First-principles data

formula	symmetry	method	cell volume per atom [Å^3/atom]	measured
BeZn2S3	P3m1	PET-MAD-S 1.6 (machine-learned potential)	17.9	-
orthorhombic TiNiSi	Pnma	DFT (LDA)	12.4	volume = 13.19 Å³/atom (diffraction)